Benchmark for NdMn2Si2 (I4/mmm)

Lattice constant a. Measurements give 4.003 Å (diffraction), 3.998 Å (diffraction) and 4.011 Å (diffraction). Calculations give 3.873 Å with DFT (PBEsol).

Volume. Experiment gives 16.73 Å³/atom (diffraction), 16.80 Å³/atom (diffraction) and 16.98 Å³/atom (diffraction). Calculations give 17.78 Å³/atom with DFT (r2SCAN), 15.68 Å³/atom with DFT (PBEsol), 16.53 Å³/atom with DFT (PBE), 16.46 Å³/atom with PET-OMat-S (machine-learned potential) and 16.77 Å³/atom with MACE-MPA-0 (machine-learned potential).

Net moment. Experiment gives 1.03 μB (saturation moment per atom, ThCr2Si2 type, powder, 4.2 K, at 20 kOe, Faraday method). Calculations give 1.52 μB/atom with LAK, 1.306 μB/atom with DFT (PBEsol), 1.29 μB/atom with PBEsol+U and 1.481 μB/atom with DFT (r2SCAN).

Lattice constant c. In the lab it is 10.716 Å (diffraction). Calculations give 10.45 Å with DFT (PBEsol).